Within HSE, chalcopyrite CuBSe2 (space group I-42d) (-3% uniaxial strain along [110]) is found to have a theoretical energy band gap of 2.53 eV. CdSrBaB2O6 (space group Cm) was studied in GW (G0W0@HSE06), where its theoretical energy band gap equals 5.81 eV. LaAuSe2 (space group C2/m) (-3% biaxial strain in the (001) plane) was studied in HSE, where its theoretical energy band gap equals 1.65 eV. PbGe (space group C2/m) (under an applied pressure of 2 GPa) was studied in HSE, where its theoretical energy band gap equals 0.00 eV. Within HSE, Cu2ZnGeTe4 (space group I-4) (-1% uniaxial strain along [100]) is found to have a theoretical energy band gap of 0.54 eV. Al2B4AsP5 (space group Cm) was studied in HSE, where its theoretical energy band gap equals 0.92 eV. Mg3Sc6Hf2Ti (space group Cmmm) was studied in vdW-DF-C09, where its theoretical energy band gap equals 0.00 eV. Within r²SCAN, NbCd2 (space group P6/mmm) is found to have a theoretical energy band gap of 0.00 eV. Zr3GeSn2 (space group P3m1) was studied in LAK, where its theoretical energy band gap equals 0.00 eV. RbKAuP (space group P21/m) was studied in LDA, where its theoretical energy band gap equals 0.73 eV. ordered Cu2ZnSnSe3.5S0.5 (space group P1) (under an applied pressure of 3 GPa) was studied in GGA-PBEsol, where its theoretical energy band gap equals 0.00 eV. Zn3MgHg2S6 (space group Cm) (strained +4.5% in shear between [001] and [010]) was studied in GGA-PBEsol, where its theoretical energy band gap equals 0.74 eV. thallium(I) nitrate (space group R3m) was studied in HSE, where its theoretical energy band gap equals 4.40 eV. Within HSE, Be4SeO7 (space group F-43m) is found to have a theoretical energy band gap of 1.99 eV. In2AgCuS4 (space group I-4) was studied in LDA, where its theoretical energy band gap equals 0.25 eV. Within HSEsol, ordered InP0.2As0.6Sb0.2 (space group Imm2) is found to have a theoretical energy band gap of 0.24 eV. Ba2HFI2 (space group P-4m2) was studied in DD-r2SCANH, where its theoretical energy band gap equals 5.61 eV. Within r2SCAN+D3(BJ)-ATM, fergusonite lutetium niobate (+1.6% uniaxial deformation along [100]) is found to have a theoretical energy band gap of 4.18 eV. Within r2SCAN+SOC, ordered BeZn2SeTe0.5S1.5 (space group Cm) is found to have a theoretical energy band gap of 2.06 eV. GaRh2Li (space group Fm-3m) was studied in HSE, where its theoretical energy band gap equals 0.00 eV. Within BLYP, SnTaV2 (space group Cmcm) ((001) in-plane biaxial strain of -2.25%) is found to have a theoretical energy band gap of 0.00 eV. Ti3Zn2Ga (space group P4/mmm) (+1.5% biaxial strain in the (001) plane) was studied in HSE, where its theoretical energy band gap equals 0.00 eV. Within r²SCAN, L12-ordered Pt3Co ((001) in-plane biaxial strain of +1.5%) is found to have a theoretical energy band gap of 0.00 eV. Within HSE, In2AgNi3Au2 (space group C222) is found to have a theoretical energy band gap of 0.00 eV. Within DSH, Mo2ScInO8 (space group P-3m1) (in the InAlMo2O8 lattice) is found to have a theoretical energy band gap of 3.94 eV. AuMoZrHf (space group P4mm) was studied in HSE, where its theoretical energy band gap equals 0.00 eV. CsPbSb (space group P63mc) was studied in LAK, where its theoretical energy band gap equals 0.58 eV. When Ag2Te3Mo3O16 (C2) is measured, the band gap is 2.85 eV. Ag2Te3Mo3O16 (space group C2) was studied in r²SCAN, where its theoretical energy band gap equals 2.18 eV. Within TASK, ordered Hg0.125Zn0.875S (space group P3m1) is found to have a theoretical energy band gap of 2.17 eV. V2TaC2 (space group R-3m) (in the HfV2C2 lattice) was studied in GGA-PBEsol, where its theoretical energy band gap equals 0.00 eV. Sn3SSeTe (space group Cm) (in the Ge3SSeTe lattice) was studied in HSE, where its theoretical energy band gap equals 0.00 eV. Within r2SCAN+rVV10, AlY3N (space group Pm-3m) ((111) in-plane biaxial strain of -0.8%) is found to have a theoretical energy band gap of 0.00 eV.